Computed values

Calculations on Pr3Sb2Te [Immm] with r²SCAN+rVV10 yield a volume of 33 Å³ per atom.

With r²SCAN+rVV10, we obtain for BaAu2Sn2 [P4/nmm] a volume of 26 Å³ per atom. In the lab, it shows a volume of 25.76 Å³/atom (273 K, diffraction).

Calculations on CaTi4O9 [P4/n] with r²SCAN+rVV10 yield a volume of 12 Å³ per atom.

Calculations on Y2AuSn [Amm2] with r²SCAN+rVV10 yield a volume of 26 Å³ per atom.

With r²SCAN0, we obtain for yttrium aluminum oxide (Y3AlO6) [No. 36] a volume of 13 Å³ per atom.

Calculations on thallium magnesium fluoride (Tl2MgF4) [No. 139] with r2SCAN yield a volume of 16 Å³ per atom.

Calculations on alpha-GaGeTe with HSE06+D3 yield a volume of 26 Å³ per atom.

With r2SCAN, we obtain for the Sr-Pt-Zn compound SrPtZn [No. 62] a volume of 22 Å³ per atom.

Calculations on titanium niobium germanide (Ti2NbGe2) [No. 127] with r2SCAN yield a volume of 16 Å³ per atom.

Calculations on EuAl2S4 [Fddd] with r2SCAN yield a volume of 23 Å³ per atom.

With HSE06, we obtain for WOI2Br [C2/m] a volume of 34 Å³ per atom.

Calculations on TlSe-type TlInS2 [I4/mcm] with r²SCAN+rVV10 yield a volume of 25 Å³ per atom. As measured, TlInS2 (P63/mmc) has a volume of 23.43 Å³/atom (diffraction).

With r²SCAN+rVV10, we obtain for potassium palladium arsenide (KPd2As2) [No. 139] a volume of 20 Å³ per atom.

With r2SCAN, we obtain for bismuth gallium oxide (Bi2Ga4O9) [No. 18] a volume of 13 Å³ per atom. As measured, Bi2Ga4O9 (Pbam) has a volume of 11.52 Å³/atom (293 K, diffraction).

Calculations on praseodymium copper iron oxide (Pr2CuFeO6) [No. 14] with r²SCAN+U yield a volume of 12 Å³ per atom.

Calculations on Zn3Zr2O7 [Cmc21] with HSE06 yield a volume of 11 Å³ per atom.

Calculations on the Sc-Zn-Al compound Sc2Zn15Al2 [No. 166] with r2SCAN yield a volume of 15 Å³ per atom.

Calculations on Er3CSe2 [No. 71] with r2SCAN yield a volume of 21 Å³ per atom.

With r2SCAN, we obtain for sodium cerium oxide (Na2CeO3) [No. 15] a volume of 14 Å³ per atom.

With r2SCAN, we obtain for TbAlH6 [R-3m] a volume of 8 Å³ per atom.

With rev-vdW-DF2, we obtain for tantalum selenide (Ta2Se) [No. 129] a volume of 19 Å³ per atom. Measurements on it find a volume of 18.67 Å³/atom (diffraction).

Calculations on Sb2TeS2 [C2/m] with r²SCAN+rVV10 yield a volume of 29 Å³ per atom.

With HSE06, we obtain for Al4SiC4 [P63mc] a volume of 11 Å³ per atom. As measured, it has a volume of 11.20 Å³/atom (298 K, diffraction).

Calculations on AlSiCN [No. 31] with r2SCAN yield a volume of 10 Å³ per atom.